Simulation summary

chalcopyrite copper gallium sulfide; r2SCAN+D3 (remark: without LO-TO splitting); highest optical phonon frequency at Γ: 369 cm^-1 [expt.: highest zone-centre phonon = 372 cm⁻¹ (chalcopyrite, Raman spectroscopy)]
alpha-CsCl (space group Pm-3m); PET-OMat, harmonic, on a structure that the potential relaxed and DFT didn't (remark: without LO-TO splitting); highest optical phonon frequency at Γ: 74 cm^-1 [expt.: CsCl (Pm-3m): highest zone-centre phonon = 101 cm⁻¹ (film, far-infrared transmission)]
silver tungstate (space group #34); B3LYP (remark: without LO-TO splitting); highest optical phonon frequency at Γ: 901 cm^-1 [expt.: Ag2WO4 (Fd-3m): highest zone-centre phonon = 912 cm⁻¹ (powder, micro-Raman)]
tetragonal neodymium vanadate; revPBE+D3 (remark: without LO-TO splitting); highest optical phonon frequency at Γ: 876 cm^-1 [expt.: highest zone-centre phonon = 871 cm⁻¹ (Raman)]
spinel zinc gallate; r2SCAN+rVV10 (remark: without LO-TO splitting); highest optical phonon frequency at Γ: 716 cm^-1 [expt.: highest zone-centre phonon = 706 cm⁻¹ (powder, Raman)]
3R-LaCuO2; vdW-DF3-opt2 (remark: without LO-TO splitting); highest optical phonon frequency at Γ: 635 cm^-1 [expt.: highest zone-centre phonon = 652 cm⁻¹ (3-layer polytype, powder, Raman)]
rocksalt sodium bromide (space group #225); r2SCAN+D4 (remark: without LO-TO splitting); highest optical phonon frequency at Γ: 143 cm^-1 [expt.: NaBr (Fm-3m): highest zone-centre phonon = 135 cm⁻¹ (film, far-infrared transmission)]
Li3NiCoMnO6 (space group #5); hybrid DFT (HSE06) (remark: without LO-TO splitting); highest optical phonon frequency at Γ: 632 cm^-1